First-principles data

formula, symmetry, system, observed, functional, remark, formation energy [eV per atom]
PbCdSn2Te4, Pmmm, -, -, PET-OMat-S (machine-learned potential), -, -0.32
LaLi₄O₈Sb₃, "I4mm, #107", -, -, HSE06, -, -1.79
La₂NiY, "Pnma, #62", -, -, MACE-MPA-0 (machine-learned potential), -, -0.20
AgInMg₂Se₄, "I-42m, #121", -, -, PBEsol+D3, doubtful: it includes the strain energy of another functional's geometry, -0.79
YbPb, P4/mmm, -, "formation enthalpy -116.9 kJ/mol, or -0.6058 eV/atom (298 K, Knudsen effusion mass spectrometry)", PET-OMat-S (machine-learned potential), -, -0.38
LiMnCl3, R-3, -, -, r2SCAN+rVV10, -, -1.86
AsNiS, "Pca2₁, #29", -, -, LDA, doubtful: it includes the strain energy of another functional's geometry, -0.45
FeN4, P-1, -, -, MACE-MPA-0 (machine-learned potential), -, 0.57
C₂Ga₁₃, "R-3m, #166", -, -, LDA, doubtful: it includes the strain energy of another functional's geometry, 0.26
Hf₃PdRu₂, "P4/mmm, #123", -, -, PBEsol, -, -0.70
TaTi2Ni3Al18, C2, -, -, BLYP, doubtful: it includes the strain energy of another functional's geometry, -0.27
Sc3RuAg2, P4/mmm, -, -, PBEsol, -, -0.43
K₂PRb, "Fm-3m, #225", -, -, PBEsol, -, -0.18
melilite-type Ba₂Ge₂MgO₇, -, -, -, HSE06, -, -2.47
NSZr₄, "I4₁md, #109", -, -, r2SCAN+SOC, doubtful: it includes the strain energy of another functional's geometry, -1.24
AlRu₃Ti₂, "P4/mmm, #123", -, -, HSE06, doubtful: it includes the strain energy of another functional's geometry, -1.02
CaIn₂Pd₄Sn, "R-3m, #166", -, -, HSE06, -, -0.75
CoPt3, I4/mmm, -, -, r2SCAN, -, -0.10
Ba8LaYO10, P4, -, -, PBEsol, -, -2.74
BiRhSr, "P2₁/m, #11", -, -, TM, doubtful: it includes the strain energy of another functional's geometry, -0.46
Zr3NbTe8, R-3m, "sheet, 1 layer", -, rVV10, -, -0.58
Ga₂MnPd, "P4/mmm, #123", -, -, PET-OMat-S (machine-learned potential), -, -0.35
Cd₃S₃Se₂Zn₂, "Imm2, #44", -, -, PET-MAD-S 1.6 (machine-learned potential), -, -0.85
GePdTi, "P-6m2, #187", -, -, LDA, doubtful: it includes the strain energy of another functional's geometry, -0.70